First-principles data

As measured, MgGeO3 (R-3) has a volume of 9.67 Å³/atom (diffraction). With HSE06 hybrid DFT, we obtain for ilmenite-type magnesium metagermanate a V/N of 9.7 Å^3/atom. With SevenNet-l3i5 (machine-learned potential), we obtain for cementite-type nickel carbide a V/N of 9.3 Å^3/atom. With PET-OMat-S (machine-learned potential), we obtain for LiFeF6 (space group R-3) a V/N of 15.1 Å^3/atom. With r2SCAN meta-GGA, we obtain for Hf5NbC3 (space group #157) a V/N of 16.0 Å^3/atom. With DFT (PBEsol), we obtain for Pd8SbP2 (space group #12) a V/N of 15.0 Å^3/atom. With r²SCAN+rVV10, we obtain for Zr2Ni3 (space group #64) a V/N of 15.0 Å^3/atom. Experiment gives LaP (Fm-3m) a volume of 27.18 Å³/atom (diffraction). Calculations on CsCl-type lanthanum phosphide with MS0 yield a V/N of 24.1 Å^3/atom. With WC, we obtain for HfV2C2 (space group #71) a V/N of 11.9 Å^3/atom. Calculations on WCr4 (space group I4/m) with DFT (PBEsol) yield a V/N of 12.2 Å^3/atom. Calculations on MgTi2O4 (space group #227) (-3.6% isotropic strain within the (111) plane) with DFT (PBEsol) yield a V/N of 10.3 Å^3/atom. Calculations on Sc2Se2Te (space group #71) with DFT (PBEsol) yield a V/N of 25.8 Å^3/atom. Calculations on V4N (space group #221) (-0.5% isotropic strain within the (110) plane) with DFT (PBEsol) yield a V/N of 11.7 Å^3/atom.